| Crystal | Space group | System | Method | Remark | Result | experiment |
|---|---|---|---|---|---|---|
| Bi2Sb2Se3Te3 | Cm | - | PBE0@PBE | - | theoretical band gap 1.30 eV | - |
| rhombohedral Hg$_5$Se$_2$Te$_3$ | No. 160 | - | Stillinger-Weber (force field) | without LO-TO splitting | highest zone-center phonon 205 cm⁻¹ | - |
| Ge-III | - | (001) face, 8.9 Å film with H-terminated surfaces | DFT-PBE | - | electron affinity 3.82 eV | - |
| cubic Pb$_3$K | No. 221 | - | DFT-PBE | doubtful | density of states within about 0.4 eV of the Fermi level 0.483 states/eV per atom | - |
| tetragonal MgKSb | No. 129 | - | r2SCAN+rVV10 | - | theoretical band gap 1.69 eV | - |
| monoclinic Ti$_3$HfO$_8$ | No. 3 | O-site F (F$_{O}$) (site 3 of 4), with 6.25% fluorine | DFT-PBEsol | - | lattice constant a 4.654 Å; lattice constant b 5.560 Å; lattice constant c 4.995 Å; mean distance from the doped site to its 3 nearest neighbours 2.136 Å; change in volume per atom 1.210 % | - |
| monoclinic Zn$_2$Cd$_4$TeS$_5$ | No. 5 | - | Stillinger-Weber (force field) | - | bulk modulus 66 GPa | - |
| orthorhombic Sn | No. 74 | (100) face, d$_{slab}$ = 14.4 Å | DFT-PBE | doubtful: the k-mesh, or the interpolation on it, may be too coarse | density of states within about 0.2 eV of the Fermi level 0.630 states/eV per atom | - |
| tetragonal VScSr$_2$O$_6$ | No. 87 | - | CHGNet 0.3.0 (machine-learned potential) | - | bulk modulus 143 GPa | - |
| rhombohedral PtZnAs$_2$ | No. 160 | - | DFT-PBE | - | density of states within about 0.2 eV of the Fermi level 0.489 states/eV per atom; mean Fermi velocity 6.050 10⁵ m/s | - |
| tetragonal ZrHfSr$_2$O$_6$ | No. 127 | - | MACE-MPA-0 (machine-learned potential) | - | highest zone-centre vibration of the computed cell 775.4 cm⁻¹ | - |
| triclinic GaInP$_2$N$_4$O$_2$ | No. 1 | - | DFT-PBEsol | - | formation energy -0.78 eV per atom | - |
| monoclinic AlGa$_2$N$_3$ | No. 8 | - | revPBE | - | theoretical widest gap near the Fermi level 2.705 eV; theoretical gap between filled and empty levels 2.705 eV | AlGa2N3 (alloy, P63mc): band gap = 4.09 eV (film, photoluminescence peak) |
| monoclinic In$_6$Se$_5$S | No. 8 | - | r2SCAN+D3(BJ) | - | mean spacing of the layers 8.399 Å | - |
| tetragonal CdZnTe$_2$ | No. 115 | - | DFT (LDA) | - | shear modulus (Hill average) 19.66 GPa; Young's modulus (Hill average) 52.20 GPa; energy of mixing from CdTe and ZnTe in the F-43m structure 10.80 meV/atom; Poisson's ratio (Hill average) 0.328; longitudinal speed of sound in a polycrystal 3.565 km/s; transverse speed of sound in a polycrystal 1.806 km/s | - |
| orthorhombic InB$_3$Sb$_4$ | No. 25 | - | PBE+D3(BJ) | - | density of states within about 0.4 eV of the Fermi level 0.156 states/eV per atom | - |